First-principles data

[LDA] Ba₂Lu₂O₅ (space group P4/mmm): computed smallest direct gap = 1.921 eV
[r²SCAN] Mg₂LuNbO₆ (space group R3): computed smallest direct gap = 4.247 eV
[AM05] Ba₂MgS₃ (space group P-3m1): computed smallest direct gap = 2.457 eV
[rSCAN] Zn2Mg2SeTe3 (space group R3m), -1% uniaxial strain along [11-20]: computed smallest direct gap = 1.962 eV
[HSE06] Sr₃CaBr₈ (space group I4/mmm), +3% [001] uniaxial strain, lateral dimensions fixed: computed smallest direct gap = 5.117 eV, strain energy per atom = 5.607 meV atom⁻¹, σ_uniaxial (tensile > 0) = 1.759 GPa
[GW (G0W0@HSE06)] SiBr₃ (space group R-3), at a pressure of 4 GPa: computed smallest direct gap = 6.548 eV
[HSE06] BaPb₂Te₃ (space group P-3m1): computed smallest direct gap = 1.773 eV
[SCAN0] bct Si (space group I4/mmm), [001] axis strained uniaxially by -0.75%: computed smallest direct gap = 1.911 eV [measured: unstrained Si (phase not stated): smallest direct gap 3.4 eV (4.2 K, at Γ point)]
[HLE17] MgSb₂ (space group Pna2₁): computed smallest direct gap = 1.546 eV
[TASK] FrAgHgS₂ (space group I-4m2): computed smallest direct gap = 1.098 eV
[HSE06] MgAsSe₂Br (space group C2/m): computed smallest direct gap = 1.917 eV
[WC] K₂CdSiTe₄ (space group I-42m), +2.4% shear, axes [110] and [001]: computed smallest direct gap = 0.964 eV
[HSE06] BaCu₂S₂ (space group I4₁/amd): computed smallest direct gap = 2.712 eV [measured: BaCu2S2 (α, Pnma): band gap 2.3 eV]
[HSE06] LuInSe₂ (space group R3m): computed smallest direct gap = 2.253 eV
[HSE06] CsLi₂AsBr₆ (space group R-3): computed smallest direct gap = 3.987 eV
[HSE06] SnWO₅ (space group Amm2), at the lattice parameters of IrWO₅ (remark: doubtful): computed smallest direct gap = 1.418 eV
[SCAN] Pb₂CdSnSe₄ (space group R3m), [0001] axis strained uniaxially by -0.8%: computed smallest direct gap = 0.464 eV
[optB86b-vdW+U] CaGa₄P₄S (space group R3m): computed smallest direct gap = 0.894 eV
[WC] Tl2PdCl3Br (space group Amm2), -1.6% uniaxial strain along [001]: computed smallest direct gap = 1.298 eV
[r2SCAN+SOC] K₂CdSiS₃Te (space group Cm): computed smallest direct gap = 2.007 eV
[evGW0@r2SCAN] Hg₃BeSeTe₃ (space group Pmm2): computed smallest direct gap = 0.529 eV
[LC-ωPBE] AgGa₃As₂S₂ (space group P-4m2), at the lattice parameters of AgGa₃As₂Se₂: computed smallest direct gap = 5.772 eV
[HSE06] Mg2Cd3S4Se (space group R3m): computed smallest direct gap = 2.124 eV
[HISS] GeBi₂SeTe₃ (space group R3m): computed smallest direct gap = 0.330 eV
[v2-sregTM] GaAl₂B₂N₅ (space group R3m), under biaxial strain of -2.25% in the (0001) plane: computed smallest direct gap = 3.667 eV
[LDA] LiBr (space group P4₂/mnm): computed smallest direct gap = 4.636 eV [measured: LiBr (Fm-3m): band gap 7.6 eV]
[r2SCAN+D3(BJ)] SnGe2O6 (space group P-31m): computed smallest direct gap = 2.475 eV
[GW (G0W0@HSE06)] CsHgBiF₆ (space group P3): computed smallest direct gap = 6.025 eV
[B3PW91] CsNaLiP (space group R3m), at the lattice parameters of CsNaLiAs: computed smallest direct gap = 1.185 eV
[WC] Pb5SSe3Te (space group I4mm), -1.5% uniaxial strain along [001]: computed smallest direct gap = 0.219 eV
[HSE06] Al₂AsSbO₈ (space group Cmmm): computed smallest direct gap = 3.799 eV
[r2SCAN0] InP, +2% biaxial strain in (110), no Poisson relaxation: computed smallest direct gap = 2.106 eV, strain energy per atom = 10.41 meV atom⁻¹, average in-plane stress (tensile positive) = 3.308 GPa [measured: unstrained InP (F-43m): band gap 1.3 eV (300 K)]